- 3R-NbS2 in R3m, sheet, 1 layer: rev-vdW-DF2 mean distance to the closest neighbouring atom 2.477 Å, vertical height h between the lowest and highest atoms 3.131 Å, a 3.325 Å
- cubic TiNbCo₄ in F-43m, No. 216, Zr on the Nb site (ZrNb), 1/4 substitution: DFT-PBEsol a 6.631 Å, ⟨d_NN⟩ (dopant site, 16-fold coordination) 2.814 Å, per-atom volume change ΔV/V_0 0.938 %
- tetragonal GeS₂ in P4₂/nmc, No. 137, 2D sheet, 2 monolayers: HSE06@PBE E_vac − E_CBM 3.99 eV
- orthorhombic BaCoMnGe₂ in Fdd2, No. 43: SevenNet-0 (machine-learned potential) average volume per atom 20.8 Å3/atom
- L12 Fe₃Ge(111) surface, 6.2 Å thick: DFT-PBEsol magnetic moment per atom 1.68 μ_B/atom
- orthorhombic HfWO₄ in Cmmm, No. 65: RPBE electronic density of states near the Fermi level (within about 0.2 eV) 0.794 states/eV per atom
- orthorhombic RuIrNiCu(110) surface in Pmm2, No. 25, 8.7 Å thick: DFT-PBEsol (remark: doubtful: it includes the strain energy of another functional's geometry) surface energy γ 2.42 J/m2
- Ce2PAs in R-3m: MACE-MPA-0 (machine-learned potential) B_0 65 GPa
- orthorhombic TaTiSi₂(100) surface in Cmmm, No. 65, 5.4 Å thick: PW91 electron work function 4.17 eV
- 4H-SiC: HSE06@PBE computed band gap 3.18 eV; vs measured: band gap 3.2 eV (4H, 300 K)
- triclinic SbI₃Cl₈ in P-1, No. 2, Se on the I site (SeI) (next to 2 I), 16.7% Se substitution: DFT (LDA) (remark: doubtful: the moment doesn't fit the electron count, so bands are partly filled on this k-mesh) computed widest DOS gap near the Fermi level E_F 0.595 eV, computed E_LUMO − E_HOMO 0.000 eV
- WC-type TaN: DFT-PBE average volume per atom 10.9 Å3/atom; vs measured: volume 10.78 Å³/atom (diffraction)